First-principles data

LDA gives rhombohedral ordered AlP₀.₅As₀.₅ [#160] an E_form of -0.53 eV/atom.

PET-OMat-S (machine-learned potential) gives Hf3TiN4 [C2/m] (-1.5% biaxial strain in the (010) plane) a strain energy per atom of 7.753 meV atom⁻¹ and an average in-plane stress (tensile positive) of -7.560 GPa.

PBE gives TiB2 [P6/mmm] (at 16 GPa) a cell volume per atom of 8.1 Å³/atom. Experiment gives TiB2 (P6/mmm) at ambient pressure a volume of 8.55 Å³/atom (diffraction).

r2SCAN gives hexagonal YNbSe₂Te₂ [#187] an electronic density of states near the Fermi level (within about 0.4 eV) of 0.796 states/eV per atom.

r2SCAN predicts that orthorhombic InScAl₂Sb₄ [#25] has a calculated E_gap of 0.96 eV.

r2SCAN predicts that monoclinic Hf₈C₃N₃ [#8] (Cm order with 50% unlike pairs) has an electronic density of states near the Fermi level (within about 0.4 eV) of 0.421 states/eV per atom and a total energy minus that of the C2/m configuration in which 33% of pairs are unlike of -8.936 meV atom⁻¹.

PET-OMAD-S (machine-learned potential) gives orthorhombic titanium monosilicide [#65] (-2% uniaxial strain along [001]) a cell volume per atom of 14.0 Å³/atom.

rev-vdW-DF2 predicts that CuGaO2 [Cmc21] (-0.8% uniaxial strain along [001]) has a strain energy per atom of 0.221 meV atom⁻¹ and a uniaxial stress (+ tensile, − compressive) of -0.649 GPa.

PBE predicts that orthorhombic TiTaMo₄ [#38] (+1.6% uniaxial strain along [001]) has an a of 4.452 Å, a unit-cell parameter b of 3.181 Å, a unit-cell edge length c of 13.77 Å, a density ρ of 10.44 g/cc, a mean nearest-neighbour (NN) spacing of 2.736 Å and a shortest Ti nearest-neighbour distance of 2.733 Å.

r²SCAN+rVV10 predicts that orthorhombic ordered Mo₀.₇₅W₀.₂₅S₂ [#44] (remark: doubtful: it includes the strain energy of another functional's geometry) has an E_form of -1.04 eV/atom.

MACE-MPA-0 (machine-learned potential) predicts that tetragonal Ag₂MnSnS₄ [#121] (remark: without LO-TO splitting) has a highest Γ-point phonon frequency of 298 cm^-1.

PBEsol gives hexagonal K₅NaTe₃ [#189] (remark: doubtful: it includes the strain energy of another functional's geometry) an E_form of -0.82 eV/atom.

WC gives zinc-blende ZnS [#216] (+2% biaxial strain in the (111) plane) a minimum optical phonon frequency ω_min at the Γ point (imaginary modes negative) of 275.2 cm^-1.

PBE gives rhombohedral Pb₂HfZrO₆ [#160] (+1.2% biaxial strain in the (11-20) plane) (remark: doubtful) a directionally averaged hole effective mass (harmonic mean) of 1.008 m_e.

PET-OMat-S (machine-learned potential) predicts that MoRuSi [P-62m] has an E_form of -0.35 eV/atom.

LDA (VWN) predicts that cubic tungsten phosphide [#225] (at 2.5 GPa) (remark: doubtful: it includes the strain energy of another functional's geometry) has a H − H(WC-type) of 845.6 meV atom⁻¹.